Calculations on SnMoS4 [Imma] with SevenNet-0 (machine-learned potential) yield a volume per atom of 22.6 Å^3/atom.
With DFT (r2SCAN), we obtain for Ag3Ga4 [Amm2] a volume per atom of 17.7 Å^3/atom.
With SevenNet-l3i5 (machine-learned potential), we obtain for CaZrMn2Co2 [Imm2] ((001) in-plane biaxial strain of +1%) a volume per atom of 14.9 Å^3/atom.
With DFT (PBEsol), we obtain for CaCuOS [Pmmm] a volume per atom of 16.0 Å^3/atom.
With DFT (r2SCAN), we obtain for MgAl2PbO6 [P4/mmm] (at 1.5 gigapascals) a volume per atom of 10.2 Å^3/atom.
With DFT (PBEsol), we obtain for sudburyite (palladium antimonide) [P63/mmc] a volume per atom of 20.1 Å^3/atom. As measured, it has a volume of 20.10 Å³/atom (diffraction).
Calculations on ordered Hf0.75Ti0.25O2 [P-4m2] with DFT (PBE) yield a volume per atom of 11.1 Å^3/atom.
With MACE-MPA-0 (machine-learned potential), we obtain for NaBi3 [Pm-3m] a volume per atom of 30.6 Å^3/atom.
Calculations on Ga2InN3 [Immm] with SevenNet-0+D3(BJ) (machine-learned potential) yield a volume per atom of 10.8 Å^3/atom.
Calculations on Ba2Co3As2P2 [Ibam] with DFT (PBE) yield a volume per atom of 22.7 Å^3/atom.
With DFT (PBEsol), we obtain for ordered ZnS0.5Se0.5 [P-4m2] a volume per atom of 20.7 Å^3/atom.
Calculations on Ti3SiO8 [P2/m] with rigid-ion Morse (force field) yield a volume per atom of 9.9 Å^3/atom.
With PET-OMAD-S (machine-learned potential), we obtain for IrAgCdSn [P21] ((100) in-plane biaxial strain of -0.8%) a volume per atom of 18.1 Å^3/atom.
With MACE-MPA-0 (machine-learned potential), we obtain for Ni2CuAl2 [P3m1] a volume per atom of 13.6 Å^3/atom.
With DFT (r2SCAN), we obtain for Ti2NbN3 [Pmmm] a volume per atom of 10.0 Å^3/atom.
With SevenNet-0 (machine-learned potential), we obtain for LaFeSi [P4/nmm] a volume per atom of 20.1 Å^3/atom.